DFT results

[r2SCAN] BePbPAs in I2₁2₁2₁: cell volume per atom = 22.1 Å³ per atom
[r²SCAN+SOC] HfSnO₄ in C2/c: cell volume per atom = 11.3 Å³ per atom
[r²SCAN+D3(BJ)] C₂H₃AgClN in P2₁/m, P = 6 GPa: cell volume per atom = 10.7 Å³ per atom
[r2SCAN] B3Al2N3P2 in R3m: cell volume per atom = 10.5 Å³ per atom
[LDA] BaSrSe₂O₆ in R-3: cell volume per atom = 16.7 Å³ per atom
[r2SCAN] Cs₂O₈IBr in I-4m2, +1% equibiaxial strain in (001): cell volume per atom = 21.5 Å³ per atom
[rVV10] Sr₂SCl₂ in R-3m: cell volume per atom = 29.7 Å³ per atom
[LDA] InNiSb in F-43m: cell volume per atom = 19.1 Å³ per atom
[HSE06+D3(BJ)] SnZr3SSe7 in P3m1: cell volume per atom = 23.7 Å³ per atom
[r²SCAN+D3(BJ)] rhombohedral molybdenum disulfide, P = 4 GPa: cell volume per atom = 16.7 Å³ per atom; vs experimental value: MoS2 (R3m) at ambient pressure: volume = 17.73 Å³/atom (diffraction)
[PBEsol] Ca₂CN₂BrI in Cm: cell volume per atom = 22.4 Å³ per atom
[r2SCAN] InGa5Sb6 in R3: cell volume per atom = 29.8 Å³ per atom